Simulation summary

Within MACE-MPA-0 (machine-learned potential), Ba2MnCdO4 (P4/mmm, No. 123) (+2.4% (001) biaxial strain) is found to have a volume of 19.4 Å³/atom.
ordered Hg0.2Zn0.8Se0.8Te0.2 (Imm2, No. 44) (-2.4% (001) biaxial strain) was studied in Stillinger-Weber (force field), where its volume equals 24.4 Å³/atom.
Experiment gives ZnAl2S4 (Fd-3m) a volume of 17.88 Å³/atom (diffraction). cubic spinel ZnAl2S4 was studied in SevenNet-0 (machine-learned potential), where its volume equals 18.4 Å³/atom.
HfV3C4 (C2/m, No. 12) was studied in PET-OMat-S (machine-learned potential), where its volume equals 9.9 Å³/atom.